K₄Pt₃S₅ (space group P6₃/mcm); HSE06; computed band gap: 2.58 eV
Cu₇Zn₂Al (space group Cmmm); r2SCAN; net moment: 0.00 μB/atom
YBiZrO₅ (space group R3m); r²SCAN+rVV10; energy of formation: -2.98 eV/atom
Ca₂Pd₆Al (space group Fm-3m); r2SCAN; density: 7.70 g/cm³; energy above competing phases: 46 meV/atom; cohesive energy: 4.30 eV/atom; states at Fermi level: 0.21 per eV per atom
Ruddlesden-Popper Sr₃Hf₂O₇ (space group Cmc2₁); HSE06; energy of formation: -3.34 eV/atom
Mg₂AsI₅Br₂ (space group P-1); HSE06; net moment: 0.00 μB/atom
LaY(BO₃)₂ (space group P2₁/c); r2SCAN; net moment: 0.00 μB/atom
HfVSi (space group P4/nmm); G0W0@r²SCAN; lifetime of electrons at 2 eV by G0W0: 7.5 fs; inelastic mean free path of electrons at 2 eV by G0W0: 1.9 nm; inelastic mean free path of electrons at 5 eV by G0W0: 0.6 nm; lifetime of holes at 2 eV by G0W0: 6.3 fs; inelastic mean free path of holes at 2 eV by G0W0: 1.6 nm
AgBeAuSiTe₄ (space group I-4), temperature: 300, mass of: Au, mass: 107.9; Boltzmann equation in r²SCAN, with Au's mass set to 107.9; share of the lattice thermal conductivity that is tunnelling between modes at 300 K by the Boltzmann equation in r2SCAN, with one element's mass changed: 17.50 %; share of the heat-carrying phonons' scattering that is by four-phonon collisions at 300 K by the Boltzmann equation in r2SCAN, with one element's mass changed: 29.1 %; free path beyond which half of the heat is carried at 300 K by the Boltzmann equation in r2SCAN, with one element's mass changed: 19.0 nm; lattice thermal conductivity along a at 300 K by the Boltzmann equation in r2SCAN, with one element's mass changed: 0.73 W/(m K); lattice thermal conductivity along b at 300 K by the Boltzmann equation in r2SCAN, with one element's mass changed: 0.73 W/(m K); lattice thermal conductivity along c at 300 K by the Boltzmann equation in r2SCAN, with one element's mass changed: 0.54 W/(m K)
ZnS (space group Pa-3); HSE06; volume: 18.5 Å³/atom; vs experimental value: ZnS (8-layer polytype, P63mc): volume 19.71 Å³/atom (diffraction)
Sc2Si4O11 (space group P-1); r2SCAN; net moment: 0.00 μB/atom
MoAlGe (space group Fdd2), gap: HSE06, wavelength: 365, period: 100, width: 30, height: 150; r²SCAN, with independent particles; film's refractive index n at 365 nm: 3.94; film's extinction coefficient k at 365 nm: 2.04
LiGaAlSiSb (space group R3m), (01-18) surface plane; r2SCAN; surface energy: 0.73 J/m2
IrAl₄ (space group Cmmm); G0W0@r²SCAN; lifetime of electrons at 2 eV by G0W0: 15.1 fs; inelastic mean free path of electrons at 2 eV by G0W0: 10.2 nm; inelastic mean free path of electrons at 5 eV by G0W0: 2.6 nm; lifetime of holes at 2 eV by G0W0: 9.9 fs; inelastic mean free path of holes at 2 eV by G0W0: 5.7 nm
HgAsP (space group Pna2₁); HSE06; computed least direct gap: 1.28 eV
TiVB₂ (space group Pmma); r2SCAN; phonon-limited resistivity at 300 K along the best direction in r2SCAN: 10.09 μΩ cm; ratio of the highest to the lowest resistivity by direction in r2SCAN: 2.53; phonon-limited resistivity at 77 K by Ziman's formula in r2SCAN: 0.61 μΩ cm; rise of the phonon-limited resistivity with temperature at 300 K in r2SCAN: 0.493 % per K; Drude lifetime of the electrons at 300 K in r2SCAN: 16.6 fs; plasma energy in r2SCAN: 4.26 eV